DFT results

Formula	Symmetry	Case	experimental value	Theory	Remark	Result
NaCl-type hafnium monocarbide	-	under biaxial strain of +2% in the (111) plane	-	SG4	without LO-TO splitting	highest Γ-point phonon frequency 436 cm⁻¹
YPb2	Cmcm	+1.5% biaxial strain in the (100) plane	unstrained YPb2 (Cmcm): volume = 27.77 Å³/atom (diffraction)	r²SCAN+SOC	-	atomic volume 28.9 Å3/atom
AsNO	#81	-	-	sX-LDA	-	calculated electronic band gap 2.96 eV
LaNi₃Ag₂ intermetallic	#65	using the LaNi₃Cu₂ cell parameters	-	r²SCAN+rVV10	-	average DOS within approximately ±0.2 eV of the Fermi level 0.497 states/eV per atom
orthorhombic CsPbBr3	Pnma	-	-	HSE06	-	calculated electronic band gap 3.72 eV
Hf₃S₂Se₂Te₂	#12	-	-	rVV10	-	atomic volume 27.3 Å3/atom
MnO	Cmc21	-	-	PBEsol+SOC	-	total magnetic moment per atom 0.00 Bohr magnetons per atom
silver copper oxide (AgCuO₂)	#47	-	-	r²SCAN+rVV10	-	calculated electronic band gap 0.00 eV
cesium rubidium lead fluoride (CsRbPb₂F₆)	#6	-	-	PBEsol	without LO-TO splitting	highest Γ-point phonon frequency 432 cm⁻¹
rubidium tantalum fluoride (RbTaF₃)	#221	-	-	PET-OMat-S (machine-learned potential)	-	single-crystal elastic constant C11 123.5 GPa; single-crystal elastic constant C12 30.61 GPa; single-crystal elastic constant C44 -3.09 GPa; highest Γ-point phonon frequency of the simulation cell 374.6 cm⁻¹
PdZr2	I4/mcm	-	-	HSE06	-	calculated electronic band gap 0.00 eV
tantalum nickel silicide (TaNi₂Si₂)	#139	-	-	HISS	-	atomic volume 12.4 Å3/atom
Ba₂Ag₂CoO₂Se₂	#139	-	-	rVV10	doubtful: it includes the strain energy of another functional's geometry	enthalpy of formation -1.32 eV per atom
beta-gallium(III) oxide	#12	uniaxially strained by +1% along [010]	unstrained Ga2O3 (β, C2/m): highest zone-centre phonon = 763 cm⁻¹ (298 K, Ag(10), highest Raman-active mode)	r²SCAN	without LO-TO splitting	highest Γ-point phonon frequency 759 cm⁻¹
TaNb₂Mo₃ intermetallic	#123	-	-	HSE06	-	average DOS within approximately ±0.4 eV of the Fermi level 0.616 states/eV per atom
palladium zinc antimonide (PdZnSb₂)	#164	-	-	r²SCAN	-	resistivity ρ at 300 K 20.8 μΩ·cm
SrBeSbH	#156	-	-	r²SCAN	-	min. optical phonon freq. at Γ (imag. as negative) 121.4 cm⁻¹; ε_∞ (isotropic average) 8.548; directionally averaged long-wavelength refractive index 2.924; signed birefringence (n_ε − n_ω) -0.332
In2AlGaTe4	C2	-	-	PBEsol	-	compression modulus 8 GPa
TiCu₃ intermetallic	#59	uniaxially strained by -1.5% along [100]	-	EAM (force field)	without LO-TO splitting	highest Γ-point phonon frequency 296 cm⁻¹
Mg₃CdSTe₃	#160	using the Mg₃ZnSTe₃ cell parameters	-	HSE06	-	calculated electronic band gap 2.62 eV
CsKPb2O3	C2	-	-	r²SCAN+rVV10	-	enthalpy of formation -1.43 eV per atom
Fe₆In₅Pb intermetallic	#71	-	-	PBEsol	-	energy of mixing ΔE_mix (reference states: FeIn and FePb, both in space group P6/mmm) -28.72 meV per atom; Poisson's ratio (Voigt–Reuss–Hill average) 0.267; polycrystalline longitudinal elastic wave velocity v_l 4.746 km s⁻¹; shear sound speed (polycrystalline) 2.677 km s⁻¹; Debye temperature Θ_D from the average sound velocity 341.2 K
Hf₂Nb₇ intermetallic	#12	-	-	HSE06	-	atomic volume 18.8 Å3/atom
ZrTa	P4/nmm	-	-	SOGGA	-	calculated electronic band gap 0.00 eV
Cd3Mg2SeTe4	I-4m2	-	-	PET-OMat-S+D3(BJ) (machine-learned potential)	-	enthalpy of formation -0.61 eV per atom
Zr₃CN	#155	-	-	r²SCAN	-	enthalpy of formation -1.18 eV per atom
beryllium cadmium zinc telluride (Be₃CdZn₃Te₇)	#160	-	-	r²SCAN	-	crystallographic density D_x 5.418 g/cm^3; nearest-neighbor distance averaged over all atoms 2.541 Å; length of lattice vector a 4.223 Å; c 73.16 Å; average distance from the Te site to its first coordination shell 2.581 Å
cubic sodium antimonide	-	uniaxially strained by +0.5% along [001]	Na3Sb (hexagonal, P63/mmc): band gap = 1.1 eV (n-type photocathode)	HSE06	-	calculated minimum vertical band gap 1.084 eV; strain energy per atom -0.035 meV per atom; uniaxial stress (+ tensile, − compressive) 0.051 GPa
KSeO2F	P21/m	+1.6% uniaxial strain along [100]	-	evGW0@r²SCAN	-	calculated electronic band gap 7.56 eV
barium cobalt nickel germanide (Ba₆CoNi₂Ge₃)	#8	-	-	PBEsol	doubtful	largest local magnetic moment (spin contribution) 0.634 Bohr magnetons
CsRbLi₄BiSb	#25	under an applied pressure of 2 GPa	-	vdW-DF2	-	atomic volume 29.9 Å3/atom
ruthenium zinc silicide (Ru₃Zn₂Si)	#65	-	-	PBEsol	-	Debye temperature Θ_D from the average sound velocity 423.5 K